With GGA-PBE, we obtain for Si-site Ag in TiSiO4 (I-4) (site fraction 1/4) a calculated widest gap near the Fermi level of 2.404 eV and a calculated gap between filled and empty levels of 0.000 eV.
With LDA, we obtain for bixbyite In2O3 a calculated widest gap near the Fermi level of 0.736 eV and a calculated gap between filled and empty levels of 0.736 eV. In the lab, it shows a band gap of 2.75 eV (bixbyite, indirect).
Calculations on a neutral Ga monovacancy in InGa2N3 (I-4m2) (+2% biaxial strain in the (001) plane of the ordered structure, 30-atom supercell) with HSE06@PBE (remark: doubtful) yield a calculated widest gap near the Fermi level of 0.485 eV.
Calculations on O-site P in TiO2 (P3_121) (site fraction 1/18) with r²SCAN yield a calculated widest gap near the Fermi level of 1.351 eV and a calculated gap between filled and empty levels of 1.351 eV. Measurements on undoped TiO2 (phase not stated) find a band gap of 3.0 eV (298 K).
Calculations on wurtzite BAs with LDA yield a calculated widest gap near the Fermi level of 1.083 eV and a calculated gap between filled and empty levels of 1.083 eV. As measured, BAs (zincblende, F-43m) has a band gap of 1.82 eV.
Calculations on β-Si3N4 (P63/m) with GGA-PBEsol yield a calculated widest gap near the Fermi level of 4.116 eV and a calculated gap between filled and empty levels of 4.116 eV. Experimentally, Si3N4 (amorphous) has a band gap of 5.0 eV (stoichiometric).
Calculations on a neutral Hf-on-Zr antisite in a sheet of HfZrSnSe6 (36-atom cell) with GGA-PBEsol yield a calculated widest gap near the Fermi level of 0.442 eV and a calculated gap between filled and empty levels of 0.081 eV.
With PBE+D3(BJ), we obtain for Pb substituting for K in KAlF4 (I-4m2) (1 in 8) a calculated widest gap near the Fermi level of 5.327 eV and a calculated gap between filled and empty levels of 0.000 eV.
With PBE0, we obtain for a neutral O monovacancy in ZrO2 (P4_2/nmc) (24-atom supercell) a calculated widest gap near the Fermi level of 3.520 eV and a calculated gap between filled and empty levels of 2.738 eV. As measured, undoped ZrO2 (tetragonal, P42/nmc) has a band gap of 5.8 eV.
Calculations on a neutral Zn vacancy in CdZnSSe (R3m) (28-atom cell) with HSEsol yield a calculated widest gap near the Fermi level of 1.755 eV, a net spin moment of the cell of 2 μB and a largest spin moment on one atom of 0.231 μB. Measurements on Cd0.5Zn0.5S0.5Se0.5 (wurtzite, P63mc) find a band gap of 2.45 eV (film, 300 K, optical transmission).
Calculations on a neutral Se-on-Pt antisite (site 2 of 2) in PtPdSe2S2 (P-1) (24-atom cell) with HSE06@PBE yield a calculated widest gap near the Fermi level of 0.872 eV and a calculated gap between filled and empty levels of 0.872 eV.
Calculations on a neutral Cs-on-Rb antisite in Cs2RbI3 (I4/mmm) (30-atom cell) with HSE06+D3(BJ) yield a calculated widest gap near the Fermi level of 4.995 eV and a calculated gap between filled and empty levels of 4.995 eV.